First-principles data

hybrid DFT (HSE06) predicts that the (10-10) surface plane of Sc$_5$AlN$_6$ (space group P31m) (5.4 Å thick) has an ionization potential of 3.56 eV.
DFT (PBEsol) gives the (0001) surface of SnO2 (space group P3121) (6.3 Å film) an ionization potential of 7.77 eV. Experiment gives SnO2 (P42/mnm) an ionisation energy of 8.6 eV.
DFT (LDA) gives a (11-20) thin film of GeTe (thickness of about 13 Å, with substitution of the outermost Ge by Sn) an ionization potential of 4.38 eV.
r2SCAN+D3(BJ) gives a free-standing 2D crystal of 3R-InSe (layer number N = 1) an ionization potential of 6.30 eV.
hybrid DFT (HSE06) predicts that the (0 1 0) surface plane of Sc$_2$In$_3$AlN$_6$ (space group C2/m) (9.6 Å thick) has an ionization potential of 4.42 eV.
DFT (r2SCAN) gives the (110) surface of zinc-blende ZnS (space group F-43m) (9.6 Å film) an ionization potential of 6.34 eV. As measured, it has an ionisation energy of 7.5 eV ((110) face, photoemission).
DFT (PBE) predicts that a free-standing 2D crystal of GaS has an ionization potential of 6.22 eV.
WC gives the (1 1 0) surface plane of zincblende BP (space group F-43m) (6.4 Å thick) an ionization potential of 5.59 eV.
DFT (PBEsol) predicts that a (10-10) film of Sc2GaN3 (about 8 Å thick ({211} on the underlying cubic axes), with Y for the outermost Sc) has an ionization potential of 4.29 eV.
optB88-vdW gives a free-standing 2D crystal of Pt$_2$SSe$_3$ (space group Pm) (2L) (remark: doubtful) an ionization potential of 5.71 eV.
BLYP gives the (11-20) surface plane of LuYO$_3$ (space group P3m1) (5.4 Å thick) an ionization potential of 3.42 eV.
DFT (LDA) predicts that the (1 1 0) surface plane of rocksalt SrS (space group Fm-3m) (12.8 Å thick) has an ionization potential of 3.85 eV.
DFT (PBE) gives the (0 1 0) surface plane of InGaAlN$_3$ (space group Cm) (6.5 Å thick) an ionization potential of 5.49 eV.
HSE06@PBE predicts that the (0 1 0) surface plane of SnGeO$_4$ (space group Cmmm) (6.6 Å thick) has an ionization potential of 9.05 eV.
PBEsol+D3 predicts that the (0001) surface of trigonal Te (space group P3121) (11.9 Å film) has an ionization potential of 5.19 eV. In the lab, Te (P3121) shows an ionisation energy of 4.9 eV (photoemission threshold).
revPBE predicts that the (11-20) surface plane of CdZnSe$_2$ (space group R3m) (4.1 Å thick) has an ionization potential of 5.58 eV.
DFT (LDA) predicts that the (11-20) surface plane of α-AgGaO$_2$ (4.5 Å thick) has an ionization potential of 5.73 eV.
DFT (LDA) gives a neutral missing titanium atom (v$_{Ti}$) (4-fold site) in a sheet of Ti$_2$N$_2$FBr (24-atom simulation cell) (remark: doubtful) an ionization potential of 7.82 eV.
PBE+D3(BJ) predicts that a free-standing 2D crystal of SnPtS$_3$Se (space group Pm) (2L) (remark: doubtful) has an ionization potential of 6.12 eV.
PBE+D3(BJ) gives a sheet of WSeTe (space group P-3m1) (2 layers) an ionization potential of 5.14 eV.
HSE06@PBE predicts that the (1 1 0) surface plane of RhTaO$_4$ (space group I4$_1$md) (9.5 Å thick) has an ionization potential of 7.52 eV.
DFT (r2SCAN) gives the (11-20) surface of MgZnO2 (space group P3m1) (9.8 Å film) an ionization potential of 5.88 eV.
DFT (PBEsol) predicts that the (11-20) facet of InGaAl2P4 (space group P3m1, #156) (5.9 Å slab) has an ionization potential of 5.66 eV.
DFT (LDA) predicts that the (11-20) surface plane of Ga$_2$AlAs$_2$Sb (space group P3m1) (8.2 Å thick) has an ionization potential of 5.12 eV.
optB88-vdW predicts that a sheet of Pt4Se7Te (space group Cm) (1 layer) (remark: doubtful) has an ionization potential of 5.04 eV.
DFT (LDA) gives the (11-20) surface plane of CuPt-ordered GaAlAs$_2$ (10.1 Å thick) an ionization potential of 5.27 eV.
PBE+U predicts that the (1 0 0) surface plane of HfTiO$_4$ (space group C2/m) (12.2 Å thick) has an ionization potential of 5.36 eV.
DFT (PBEsol) predicts that the (11-20) surface plane of SbBN$_2$ (space group R3m) (4.3 Å thick) (remark: doubtful: the cells may differ in a second way, such as a distortion that only some of them made, so their differences needn't come from the stated change) has an ionization potential of 3.96 eV.
HSE06@PBE gives a free-standing 2D crystal of 4H-GaSe (4L) an ionization potential of 5.60 eV. Experimentally, GaSe (phase not stated) has an ionisation energy of 5.4 eV.
DFT (PBEsol) predicts that the (1 1 0) surface plane of diamond (C) (hydrogen-terminated film, 3.8 Å thick) has an ionization potential of 3.85 eV.
PBEsol+D3 gives the (11-20) surface of Hg2Zn3S4Se (space group R3m) (5.9 Å film) an ionization potential of 5.99 eV.
DFT (PBEsol) predicts that the (11-20) surface plane of In$_3$Al$_2$P$_2$As$_3$ (space group R3m) (8.3 Å thick) has an ionization potential of 5.28 eV.